{"compound": "SrHfO3", "space_group": "#148", "expt.": "SrHfO3 (Pnma): band gap = 6.1 eV (film, spectroscopic ellipsometry)", "method": "v2-sregTM", "calculated minimum direct energy gap [eV]": 4.617}
{"compound": "HgZn2CdSSe3", "space_group": "#8", "system": "(001) in-plane biaxial strain of -1.5%", "method": "PBEsol", "V/N [Å3/atom]": 24}
{"compound": "Ca5SeS3Te", "space_group": "#8", "method": "WC", "remark": "doubtful", "CBM effective mass [mₑ]": 0.40}
{"compound": "Mg3PCl3", "space_group": "Pm-3m", "method": "PBEsol", "V/N [Å3/atom]": 20}
{"compound": "Li2SiSSe2", "space_group": "#44", "system": "lattice fixed to that of Li2GeSSe2", "method": "rev-vdW-DF2", "calculated minimum direct energy gap [eV]": 0.462}
{"compound": "PdV", "space_group": "#221", "method": "vdW-DF2", "net magnetization [μ_B/atom]": 1.1}
{"compound": "In2Sn", "space_group": "P63/mmc", "method": "PBEsol", "remark": "without LO-TO splitting", "highest optical phonon frequency at Γ [cm-1]": 123}
{"compound": "ZnLaRu2Ge2", "space_group": "#99", "method": "PBEsol", "ΔHf [eV/atom]": -0.4}
{"compound": "RuCu", "space_group": "#51", "method": "HSE06", "ΔHf [eV/atom]": 0.3}
{"compound": "B2 AlPt", "method": "PBEsol", "remark": "without LO-TO splitting", "highest optical phonon frequency at Γ [cm-1]": 225}
{"compound": "HfIrCu", "space_group": "#63", "method": "WC", "density of states within about 0.2 eV of the Fermi energy [states/eV per atom]": 0.574}
{"compound": "Lu2AsBi", "space_group": "#166", "method": "PBEsol", "ΔHf [eV/atom]": -1.1}
{"compound": "LiZn2InSe4", "space_group": "#121", "method": "PBEsol", "calculated band gap [eV]": 1.4}
{"compound": "Ti2WNi", "space_group": "Fm-3m", "system": "+1% uniaxial strain along [001]", "method": "EAM (force field)", "lowest zone-center optical phonon frequency (negative if imaginary) [cm-1]": 173.9}
{"compound": "YAlN2", "space_group": "P3m1", "method": "rSCAN", "V/N [Å3/atom]": 14}
{"compound": "InGa3P3As", "space_group": "#156", "method": "PBEsol", "calculated minimum direct energy gap [eV]": 0.641}